We ran M06-SX on MgAg2ZrSe4 (space group I-4) and found that its me* is 0.65 m_e.

When cubic AuIn2 (space group Fm-3m) (+1.5% biaxial strain in the (110) plane) is calculated with r2SCAN, the average volume per atom is 24.0 Å³/atom. Measurements on unstrained AuIn2 (Fm-3m) find a volume of 22.91 Å³/atom (diffraction).

We ran r2SCAN on tetragonal In4IrPt3Sr2 (space group P-4m2) and found that its DOS within ~0.2 eV of EF is 0.452 states/eV per atom.

We ran PBEsol on tetragonal ZrOS (space group P4/nmm) and found that its ρ is 5.743 g/cm³, its average nearest-neighbour interatomic distance is 2.356 Å, its lattice constant a is 3.568 Å, its lattice parameter c is 6.327 Å and its average Zr-site bond length (4 nearest neighbors) is 2.175 Å. As measured, ZrOS (cubic, P213) has a density of 4.87 g/cm³.

When orthorhombic CuSbTe2 (space group Amm2) is calculated with PBEsol, the DOS within ~0.2 eV of EF is 0.419 states/eV per atom and the average electron speed at the Fermi level is 7.319 10⁵ m/s.

When tetragonal Ba4BiPSe (space group I4mm) is calculated with HSE06, the heat of formation is -1.18 eV atom⁻¹.

We ran PBEsol on orthorhombic MgO3V (space group Cmcm) (-3% biaxial strain in the (010) plane) (remark: doubtful) and found that its me* is 2.34 m_e.

When tetragonal In2O2Te (space group I4/mmm) is calculated with SevenNet-0 (machine-learned potential), the lowest optical-branch frequency at the BZ center (negative for an imaginary mode) is -85.70 1/cm.